Computed values

CO2 (carbon dioxide) in Pnma, No. 62 (at 2 GPa) was studied in HSE06+D3 (remark: doubtful: two programs disagree under rVV10), where its cell parameter a equals 8.727 angstrom and its (V − V_0)/V_0 equals -15.50 %.

Hf2S3Te in C2/m (-2% uniaxial strain along [010]) was studied in r²SCAN+D3(BJ), where its cell parameter a equals 25.40 angstrom, its cell length b equals 3.631 angstrom, its unit cell dimension c equals 6.413 angstrom, its density equals 6.665 g/cm³, its mean nearest-neighbor separation equals 2.579 angstrom and its distance from hafnium to the closest atom in its first coordination shell equals 2.507 angstrom.

Within r²SCAN, NiAg5In4 in C2/m, No. 12 is found to have a cell parameter a of 17.95 angstrom, a cell length b of 4.150 angstrom, a unit cell dimension c of 5.576 angstrom, a density of 8.558 g/cm³, a mean nearest-neighbor separation of 2.692 angstrom and a lattice angle β of the conventional cell of 99.06 deg.

Within GGA-PBEsol, Mn2CrGeS6 in R3, No. 146 (+4.5% uniaxial strain along [0001]) is found to have a cell parameter a of 5.801 angstrom, a unit cell dimension c of 16.38 angstrom, a density of 4.454 g/cm³, a mean nearest-neighbor separation of 2.284 angstrom, a distance from germanium to the closest atom in its first coordination shell of 2.402 angstrom and a distance from Ge to its farthest first-shell neighbor of 2.482 angstrom.

Within GGA-PBEsol, Fe2CoPd in Cmmm (+1% biaxial strain in the (001) plane) is found to have a cell parameter a of 5.632 angstrom, a cell length b of 12.92 angstrom, a unit cell dimension c of 2.691 angstrom, a density of 9.397 g/cm³, a mean nearest-neighbor separation of 2.439 angstrom and a distance from palladium to the closest atom in its first coordination shell of 2.610 angstrom.

Within GGA-PBEsol, RbPrSe2 in R-3m, No. 166 (+1.6% biaxial strain in the (10-10) plane) is found to have a cell parameter a of 4.298 angstrom, a unit cell dimension c of 23.94 angstrom, a density of 4.941 g/cm³, a mean nearest-neighbor separation of 3.072 angstrom, a distance from rubidium to the closest atom in its first coordination shell of 3.465 angstrom and a distance from Rb to its farthest first-shell neighbor of 3.474 angstrom. In experiments on unstrained RbPrSe2 (R-3m), a = 4.352, c = 23.655 Å (153 K, diffraction).

Within r²SCAN, Bi8Te3 in R-3m, No. 166 (-0.5% biaxial strain in the (0001) plane) is found to have a cell parameter a of 4.477 angstrom, a unit cell dimension c of 68.57 angstrom, a density of 8.599 g/cm³, a mean nearest-neighbor separation of 3.088 angstrom, a distance from bismuth to the closest atom in its first coordination shell of 3.054 angstrom and a distance from Bi to its farthest first-shell neighbor of 3.276 angstrom.

Within GGA-PBEsol, Al2Co7Ni in P3m1, No. 156 (at 20 GPa) is found to have a cell parameter a of 2.470 angstrom, a unit cell dimension c of 18.97 angstrom, a density of 8.703 g/cm³, a mean nearest-neighbor separation of 2.362 angstrom and a ⟨d_NN⟩ (Al site, 12-fold coordination) of 2.426 angstrom.

Within GGA-PBEsol, MnIn2S2Se2 in C2 (spins parallel) is found to have a cell parameter a of 7.909 angstrom, a cell length b of 11.26 angstrom, a unit cell dimension c of 5.596 angstrom, a density of 4.714 g/cm³ and a mean nearest-neighbor separation of 2.442 angstrom.

W4S3Se5 in Pm (-1.6% biaxial strain in the (001) plane) was studied in r²SCAN+D3(BJ), where its cell parameter a equals 5.536 angstrom, its cell length b equals 3.197 angstrom, its unit cell dimension c equals 12.92 angstrom, its density equals 8.909 g/cm³, its mean nearest-neighbor separation equals 2.448 angstrom and its distance from selenium to the closest atom in its first coordination shell equals 2.512 angstrom.

Li6AsSb in P-6m2 was studied in GGA-PBEsol, where its cell parameter a equals 4.496 angstrom, its unit cell dimension c equals 8.002 angstrom, its density equals 2.825 g/cm³ and its mean nearest-neighbor separation equals 2.583 angstrom.

GaAlPAs in P3m1 (+3% biaxial strain in the (0001) plane) was studied in GGA-PBEsol, where its cell parameter a equals 4.040 angstrom, its unit cell dimension c equals 6.375 angstrom, its density equals 3.734 g/cm³, its mean nearest-neighbor separation equals 2.416 angstrom, its distance from aluminum to the closest atom in its first coordination shell equals 2.434 angstrom and its distance from Al to its farthest first-shell neighbor equals 2.474 angstrom.

Within GGA-PBEsol, Gd2CN2O2 in P-3m1, No. 164 (-0.8% biaxial strain in the (0001) plane) is found to have a cell parameter a of 3.724 angstrom, a unit cell dimension c of 8.219 angstrom, a density of 6.500 g/cm³, a mean nearest-neighbor separation of 1.810 angstrom, a distance from gadolinium to the closest atom in its first coordination shell of 2.242 angstrom and a distance from Gd to its farthest first-shell neighbor of 2.567 angstrom. In the lab, unstrained Gd2CN2O2 (P-3m1) shows a = 3.781 Å (powder X-ray diffraction).

Within r²SCAN, Bi3SbO2S4 in Cm, No. 8 is found to have a cell parameter a of 11.15 angstrom, a cell length b of 4.106 angstrom, a unit cell dimension c of 10.58 angstrom, a density of 6.361 g/cm³, a mean nearest-neighbor separation of 2.387 angstrom and a lattice angle β of the conventional cell of 101.4 deg.

Sr2Pd3ZnGe4 in P-4m2, No. 115 was studied in r²SCAN, where its cell parameter a equals 4.378 angstrom, its unit cell dimension c equals 10.36 angstrom, its density equals 7.114 g/cm³, its mean nearest-neighbor separation equals 2.704 angstrom, its distance from germanium to the closest atom in its first coordination shell equals 2.534 angstrom and its distance from Ge to its farthest first-shell neighbor equals 2.574 angstrom.

K2SnSeTe in P2_1/m, No. 11 (+2.25% uniaxial strain along [010]) was studied in HSE, where its cell parameter a equals 9.245 angstrom, its cell length b equals 4.585 angstrom, its unit cell dimension c equals 9.783 angstrom, its density equals 3.317 g/cm³, its mean nearest-neighbor separation equals 2.952 angstrom and its distance from selenium to the closest atom in its first coordination shell equals 2.578 angstrom.

Within GGA-PBEsol, MoCo4Pt in F-43m, No. 216 is found to have a cell parameter a of 6.524 angstrom, a density of 12.60 g/cm³, a mean nearest-neighbor separation of 2.437 angstrom, a distance from molybdenum to the closest atom in its first coordination shell of 2.705 angstrom and a distance from Mo to its farthest first-shell neighbor of 2.825 angstrom.

Within r²SCAN, MgLu3Rh3Cu2 in Amm2, No. 38 is found to have a cell parameter a of 3.923 angstrom, a cell length b of 11.83 angstrom, a unit cell dimension c of 6.943 angstrom, a density of 10.15 g/cm³, a mean nearest-neighbor separation of 2.658 angstrom and a distance from rhodium to the closest atom in its first coordination shell of 2.563 angstrom.

Within r²SCAN, Nb2SC MAX phase is found to have a cell parameter a of 3.323 angstrom, a unit cell dimension c of 11.54 angstrom, a density of 6.918 g/cm³ and a mean nearest-neighbor separation of 2.311 angstrom. In experiments on Nb2SC (P63/mmc), a = 3.278, c = 11.49 Å (powder XRD).

Within GGA-PBEsol, Ba2MnZn2As2O2 in I4/mmm, No. 139 (spins ferromagnetic) is found to have a cell parameter a of 4.175 angstrom, a unit cell dimension c of 19.07 angstrom, a density of 6.414 g/cm³ and a mean nearest-neighbor separation of 2.438 angstrom. In the lab, Ba2MnZn2As2O2 (I4/mmm) shows a = 4.234 Å.

Within r²SCAN+D3(BJ), HfTa2S2Se4 in P3m1, No. 156 (+4.5% biaxial strain in the (0001) plane) is found to have a cell parameter a of 3.627 angstrom, a unit cell dimension c of 19.42 angstrom, a density of 6.911 g/cm³, a mean nearest-neighbor separation of 2.624 angstrom, a distance from sulfur to the closest atom in its first coordination shell of 2.591 angstrom and a distance from S to its farthest first-shell neighbor of 2.591 angstrom.

CuAlTe2 in I-42d (-2.25% uniaxial strain along [001]) was studied in HSE, where its cell parameter a equals 6.124 angstrom, its unit cell dimension c equals 11.74 angstrom, its density equals 5.217 g/cm³, its mean nearest-neighbor separation equals 2.609 angstrom, its distance from copper to the closest atom in its first coordination shell equals 2.604 angstrom and its distance from Cu to its farthest first-shell neighbor equals 2.604 angstrom. As measured, unstrained CuAlTe2 (chalcopyrite, I-42d) has a = 5.976, c = 11.8 Å (298 K) and a density of 5.5 g/cm³.

Within HSE06+D3, β-tellurium(IV) oxide in Pbca, No. 61 (+0.8% uniaxial strain along [001]) is found to have a cell parameter a of 5.443 angstrom, a cell length b of 5.590 angstrom, a unit cell dimension c of 12.45 angstrom, a density of 5.598 g/cm³, a mean nearest-neighbor separation of 1.892 angstrom and a distance from oxygen to the closest atom in its first coordination shell of 1.889 angstrom. Experimentally, TeO2 (Pbca) has a = 5.464, b = 5.607, c = 12.035 Å (diffraction, on the paper's own axes). Experimentally, unstrained TeO2 (tellurite, Pbca) has a density of 5.751 g/cm³ (298 K, X-ray cell volume).

Within r²SCAN, Cs2LiVI6 in P-3m1, No. 164 is found to have a cell parameter a of 8.188 angstrom, a unit cell dimension c of 6.924 angstrom, a density of 4.482 g/cm³, a mean nearest-neighbor separation of 3.070 angstrom, a distance from cesium to the closest atom in its first coordination shell of 4.095 angstrom and a distance from Cs to its farthest first-shell neighbor of 4.387 angstrom.